Calculated properties

crystal  symmetry  case  method  remark  result  experiment
NiO2  -  sheet  r2SCAN+D3(BJ)  -  electron affinity 6.9 eV  -
rocksalt lead selenide  Fm3̄m, cubic  -  GGA-PBEsol  -  longitudinal speed of sound in a polycrystal 3.355 km/s; transverse speed of sound in a polycrystal 1.903 km/s; elastic Debye temperature 206.5 K  longitudinal speed of sound = 3220 m/s (NaCl type), transverse speed of sound = 1750 m/s (300 K, ultrasonic pulse-echo), Debye temperature = 153 K (rock salt, ceramic, calorimetric, low-temperature heat capacity)
monoclinic Ag₃Cu₃Ti₂  P2₁/m, monoclinic  2 + 2 superlattice  GGA-PBEsol  -  volume 15 Å³/atom  -
orthorhombic Ru₂Si  Pnma, orthorhombic  -  r2SCAN meta-GGA  -  volume 13 Å³/atom  -
cubic Co₄FeNb  F4̄3m, cubic  -  mBEEF  doubtful: it includes the strain energy of another functional's geometry  energy of formation -0.1 eV/atom  -
tetragonal Ga₂Al₂Co₃Mn  P4mm, tetragonal  2 + 2 superlattice  BEEF-vdW  -  volume 12 Å³/atom  -
TaNbPd  P4/mbm  1 + 1 superlattice  DFT-LDA  -  energy of formation -0.1 eV/atom  -
Ag2AlGaS4  I-4  1 + 1 superlattice  SCAN  doubtful: it includes the strain energy of another functional's geometry  energy of formation -0.8 eV/atom  -
monoclinic ordered Hf₁.₅Ti₁.₅Al  P2₁/m, monoclinic  2 + 2 superlattice  MACE-MPA-0 (machine-learned potential)  -  volume 19 Å³/atom  -
hexagonal RuAlMo₄N₂  P6̄m2, hexagonal  1 + 1 superlattice  GGA-PBEsol  -  volume 12 Å³/atom  -
hexagonal Al₅W  P6₃22, hexagonal  -  mBEEF  -  density of states within about 0.4 eV of the Fermi level 0.176 states/eV per atom  -
rhombohedral Mo₂Ti₂Nb₃  R3̄m, rhombohedral  -  r2SCAN meta-GGA  -  density of states within about 0.4 eV of the Fermi level 1.122 states/eV per atom  -